Simulation summary

formula & symmetry & case & experimental value & theory & remark & result \\
\hline
Ba₂Sc₂O₅ & Ima2 & neutral vacancy on the scandium sublattice (4-fold site), supercell of 36 atoms & - & B3LYP & - & theoretical widest gap near the Fermi level 2.971 eV; net spin moment of the cell 3 μB; largest spin moment on one atom 0.705 μB \\
monazite-type bismuth phosphate & - & silicon-for-phosphorus substitution, 1 in every 4 substituted & undoped BiPO4 (P21/c): band gap = 3.92 eV (powder, diffuse reflectance) & hybrid DFT (HSE06) & - & theoretical widest gap near the Fermi level 4.128 eV; theoretical gap between filled and empty levels 0.896 eV; net spin moment of the cell 1 μB; largest spin moment on one atom 0.483 μB \\
HfSnPt2S8 & Cm & Al substituting for Sn, 1 in 4 & - & rVV10 & - & theoretical widest gap near the Fermi level 0.546 eV; theoretical gap between filled and empty levels 0.000 eV \\
α-TeO2 & P41212 & - & optical gap = 3.5 eV & WC & - & theoretical widest gap near the Fermi level 2.829 eV; theoretical gap between filled and empty levels 2.829 eV \\
coesite (silica) & C2/c & zinc-for-silicon substitution (site 1 of 2), 1 in every 8 substituted & undoped SiO2 (phase not stated): band gap = 9.1 eV (298 K) & GW (G0W0 from r2SCAN) & - & theoretical widest gap near the Fermi level 5.139 eV; theoretical gap between filled and empty levels 0.815 eV \\
Sn3Si13 & Cm & - & - & hybrid DFT (HSE06) & - & theoretical widest gap near the Fermi level 0.733 eV; theoretical gap between filled and empty levels 0.733 eV \\
BaH₄O₃ & Pmc2₁ & - & - & hybrid DFT (HSE06) & - & theoretical widest gap near the Fermi level 6.070 eV; theoretical gap between filled and empty levels 6.070 eV \\
Hg2ZnS3 & C2 & - & - & r2SCAN50 & - & theoretical widest gap near the Fermi level 4.958 eV; theoretical gap between filled and empty levels 4.958 eV \\
ilmenite-type zinc metagermanate & R3̄ & cobalt-for-germanium substitution, 1 in every 8 substituted & - & hybrid DFT (HSE06) & doubtful: the run may have ended in a false, metastable or unconverged electronic or spin state & theoretical widest gap near the Fermi level 2.594 eV; theoretical gap between filled and empty levels 2.594 eV; net spin moment of the cell 1 μB; largest spin moment on one atom 1.240 μB \\
γ-CuMoO4 & P-1 & Ag substituting for Cu (site 2 of 3), 1 in 6 & - & hybrid DFT (HSE06) & doubtful & theoretical widest gap near the Fermi level 1.879 eV; theoretical gap between filled and empty levels 1.879 eV; net spin moment of the cell 2 μB; largest spin moment on one atom 0.758 μB \\
Mg₃CdO₄ & Pmn2₁ & copper-for-cadmium substitution, 1 in every 4 substituted & - & DD-PBE0 & doubtful & theoretical widest gap near the Fermi level 4.876 eV \\
CsCrSe₂ & R3̄m & neutral vacancy on the selenium sublattice, supercell of 52 atoms & - & RS-DDH & doubtful & theoretical widest gap near the Fermi level 0.498 eV \\
Ge7S3Se2Te2 & P1 & I substituting for Te (site 2 of 2), 1 in 4 & - & hybrid DFT (HSE06) & - & theoretical widest gap near the Fermi level 0.423 eV; theoretical gap between filled and empty levels 0.000 eV \\
KZn2BO3Br2 & R32 & neutral Cu interstitial, 36-atom cell & undoped KZn2BO3Br2 (R32): optical gap = 6.01 eV (UV absorption edge) & hybrid DFT (HSE06) & - & theoretical widest gap near the Fermi level 3.619 eV; theoretical gap between filled and empty levels 0.000 eV \\
Ga₂BP₃ & P3m1 & neutral vacancy on the phosphorus sublattice (next to 1 B), supercell of 24 atoms & - & hybrid DFT (HSE06) & - & theoretical widest gap near the Fermi level 0.508 eV; theoretical gap between filled and empty levels 0.000 eV \\
Na3Ca2BiO6 & Fddd & neutral Ca interstitial, 24-atom cell & - & DD-r2SCANH & - & theoretical widest gap near the Fermi level 2.644 eV; theoretical gap between filled and empty levels 2.417 eV \\
Ga₂BAs₂Sb & Cm & carbon-for-boron substitution, 1 in every 5 substituted & - & DFT (r2SCAN) & - & theoretical widest gap near the Fermi level 0.402 eV; theoretical gap between filled and empty levels 0.000 eV \\
wurtzite cadmium sulfide & P6₃mc & iridium-for-cadmium substitution, 1 in every 18 substituted & undoped CdS (wurtzite, P63mc): band gap = 2.45 eV & DSH & - & theoretical widest gap near the Fermi level 2.035 eV; theoretical gap between filled and empty levels 2.035 eV; net spin moment of the cell 3 μB; largest spin moment on one atom 1.786 μB \\
magnesium orthosilicate & P3̄m1 & indium-for-silicon substitution, 12.5% In-doped & undoped Mg2SiO4 (forsterite, Pnma): band gap = 8.8 eV & HSEsol & doubtful: the cell isn't fully relaxed & theoretical widest gap near the Fermi level 4.053 eV; theoretical gap between filled and empty levels 1.861 eV; net spin moment of the cell 1 μB; largest spin moment on one atom 0.830 μB \\
CsCu₃O₂ & P3̄m1 & platinum-for-copper substitution, 11.1% Pt-doped & - & hybrid DFT (HSE06) & - & theoretical widest gap near the Fermi level 1.428 eV; theoretical gap between filled and empty levels 1.049 eV; net spin moment of the cell 1 μB; largest spin moment on one atom 0.397 μB \\
MgMoF₆ & C2/m & - & - & r2SCAN+D3(BJ) & - & theoretical widest gap near the Fermi level 3.384 eV; theoretical gap between filled and empty levels 0.498 eV \\
MgCdS2 & Pmc21 & neutral Mg-on-Cd antisite, 32-atom cell & - & DFT (r2SCAN) & - & theoretical widest gap near the Fermi level 2.846 eV; theoretical gap between filled and empty levels 2.846 eV \\
Ge₉Si₇ & R3m & carbon-for-germanium substitution (site 6 of 9), 1 in every 27 substituted & - & hybrid DFT (HSE06) & - & theoretical widest gap near the Fermi level 0.651 eV; theoretical gap between filled and empty levels 0.651 eV \\
copper(I) tetracyanoborate & P4̄3m & indium-for-boron substitution, 1 in every 4 substituted & - & hybrid DFT (HSE06) & - & theoretical widest gap near the Fermi level 4.663 eV; theoretical gap between filled and empty levels 4.663 eV \\